{"formula": "GdRh2Si2", "sg": "I4/mmm, no. 139", "xc": "HSEsol", "V/N [Å3/atom]": 16}
{"formula": "MnNi", "sg": "P4/mmm, no. 123", "xc": "PBE+D3", "remark": "in its own antiferromagnetic order", "magnetic moment [μB per atom]": 0.0}
{"formula": "diamond (carbon)", "xc": "DFT-PBEsol", "calculated minimum vertical gap between the valence and conduction bands [eV]": 5.58, "experimental value": "smallest direct gap = 7.3 eV (diamond, 298 K)"}
{"formula": "MgB4", "sg": "Pnma", "xc": "rVV10", "formation energy from the elements [eV per atom]": -0.1, "experimental value": "formation enthalpy = -71.93 kJ/mol (calorimetry)"}
{"formula": "γ-nickel orthosilicate", "xc": "hybrid DFT (HSE06)", "elastic stiffness constant C33 [GPa]": 369, "elastic stiffness constant C44 [GPa]": 109, "elastic stiffness constant C66 [GPa]": 109, "experimental value": "C44 = 106 GPa (spinel, single crystal, 298 K)"}
{"formula": "beryllium aluminum silicate", "sg": "P6/mcc, no. 192", "xc": "vdW-DF-cx", "formation energy from the elements [eV per atom]": -2.9, "experimental value": "formation enthalpy = -9007 kJ/mol (beryl, 298 K)"}
{"formula": "Ba2YGaTe5", "sg": "Cmc21", "xc": "r2SCAN+rVV10, corrected for spin-orbit coupling", "formation energy from the elements [eV per atom]": -1.5}
{"formula": "rutile magnesium fluoride", "sg": "P4_2/mnm, no. 136", "case": "geometry optimized with r2SCAN", "xc": "hybrid DFT (HSE06)", "remark": "on the structure from r²SCAN, of the electrons alone, at long wavelengths", "refraction index": 1.38, "birefringence": 0.0122, "experimental value": "refractive index = 1.389 (polycrystal, at 587.6 nm, hot-pressed, Irtran 1), size of the birefringence = 0.012 (single crystal, green light, optically positive)"}
{"formula": "Ba2ZnSi2O7", "sg": "C2/c, no. 15", "xc": "DFT-PBEsol", "formation energy from the elements [eV per atom]": -2.8}
{"formula": "B2 cobalt aluminide", "sg": "Pm-3m, no. 221", "xc": "r2SCAN-L", "magnetic moment [μB per atom]": 0.0}
{"formula": "cubic SrTiO3", "sg": "Pm-3m", "xc": "r2SCAN0", "remark": "without LO-TO splitting", "top zone-centre optical mode [cm⁻¹]": 552, "experimental value": "highest zone-centre phonon = 544 cm⁻¹ (cubic perovskite, single crystal, 300 K, infrared ellipsometry)"}
{"formula": "delafossite cuprous ferrite", "xc": "r2SCAN+D4", "remark": "the highest of several in any direction; with HSE06's ε∞", "ν_LO(Γ) [cm⁻¹]": 713}
{"formula": "alpha-copper indium diselenide", "xc": "MS2", "unit-cell edge length a [angstrom]": 5.788, "c lattice constant [angstrom]": 11.640, "experimental value": "a = 5.77, c = 11.55 Å (experimental value quoted from Hahn et al.)"}
{"formula": "C15 LuFe2", "sg": "Fd-3m, no. 227", "xc": "revPBE", "magnetic moment [μB per atom]": 1.1, "experimental value": "saturation moment per atom = 1 μB (upper end of the range 2.85-3.00 quoted from two earlier measurements)"}
{"formula": "fcc calcium", "sg": "Fm-3m, no. 225", "xc": "r2SCAN0", "unit-cell edge length a [angstrom]": 5.620, "experimental value": "a = 5.56 Å (fcc, X-ray diffraction)"}
{"formula": "SiS2-type beryllium chloride", "xc": "DFT (r2SCAN)", "formation energy from the elements [eV per atom]": -1.6, "experimental value": "formation enthalpy = -494 kJ/mol (SiS2 type)"}
{"formula": "green phase BaSm2CuO5", "xc": "r2SCAN+U", "unit-cell edge length a [angstrom]": 12.379, "cell length b [angstrom]": 5.760, "c lattice constant [angstrom]": 7.295, "experimental value": "a = 12.405, b = 5.744, c = 7.283 Å (diffraction, on the paper's own axes)"}
{"formula": "Sn4As3", "sg": "R-3m, no. 166", "xc": "LAK", "unit-cell edge length a [angstrom]": 4.202, "c lattice constant [angstrom]": 38.800, "experimental value": "a = 4.09, c = 36.06 Å (laitakarite type)"}
{"formula": "layered lithium cobalt oxide", "xc": "MS2", "bulk modulus K [GPa]": 163, "experimental value": "bulk modulus = 149 GPa (powder, high-pressure X-ray diffraction)"}
{"formula": "Zn2MoO4(SeO3)", "sg": "P2_1, no. 4", "xc": "revPBE", "remark": "it relaxed far from the starting structure", "formation energy from the elements [eV per atom]": -1.4}
{"formula": "Heusler Co2FeGe", "xc": "B3LYP", "magnetic moment [μB per atom]": 1.5, "experimental value": "saturation moment per atom = 1.42 μB (polycrystal, saturation magnetisation at 5 K)"}
{"formula": "spinel iron chromium sulfide", "xc": "BLYP", "V/N [Å3/atom]": 18, "experimental value": "volume = 17.83 Å³/atom (diffraction)"}
{"formula": "gray arsenic", "sg": "R-3m, no. 166", "xc": "r2SCANh", "remark": "it relaxed far from the starting structure", "calculated band gap [eV]": 1.1, "experimental value": "As (amorphous): band gap = 1.18 eV (300 K)"}
{"formula": "ErPdSb", "sg": "F-43m", "xc": "RPBE", "formation energy from the elements [eV per atom]": -1.1}
{"formula": "skutterudite CeRu4P12", "xc": "B3LYP", "calculated band gap [eV]": 0.5, "experimental value": "optical gap = 0.2 eV (filled skutterudite, optical)"}
{"formula": "Pr2Te4O11", "sg": "C2/c", "xc": "PBE0", "V/N [Å3/atom]": 16, "experimental value": "volume = 14.89 Å³/atom (diffraction)"}
{"formula": "Cs2ZnGe3S8", "sg": "P2_1/c, no. 14", "case": "structure from r2SCAN with the rVV10 vdW correction", "xc": "hybrid DFT (HSE06)", "remark": "it relaxed far from the starting structure", "calculated band gap [eV]": 3.2, "experimental value": "Cs2ZnGe3S8 (phase not stated): band gap = 3.32 eV"}
{"formula": "AlB2-type uranium diboride", "xc": "vdW-DF-cx", "unit-cell edge length a [angstrom]": 3.072, "c lattice constant [angstrom]": 4.004, "experimental value": "a = 3.131, c = 3.987 Å (AlB2 type)"}
{"formula": "magnesium chromite", "sg": "Cmcm, no. 63", "xc": "SCAN", "spin moment per Cr atom [Bohr magnetons]": 2.31, "experimental value": "MgCr2O4 (I41/amd): ordered moment = 2.08 μB (for Cr, neutron diffraction)"}
{"formula": "aluminum antimonide", "case": "structure from r2SCAN with the rVV10 vdW correction", "xc": "r2SCAN+rVV10 with independent particles and r2SCAN+rVV10's gap", "optical dielectric constant": 10.5, "experimental value": "electronic permittivity = 10.2 (optical dielectric constant)"}
{"formula": "Tl-2212 (Tl-2212)", "xc": "vdW-DF3-opt2", "unit-cell edge length a [angstrom]": 3.843, "c lattice constant [angstrom]": 29.870, "experimental value": "a = 3.855 Å (Tl-2212, tetragonal)"}
{"formula": "Ba6BiB3S12", "sg": "P2_1/c, no. 14", "xc": "r2SCAN+rVV10, corrected for spin-orbit coupling", "formation energy from the elements [eV per atom]": -1.7}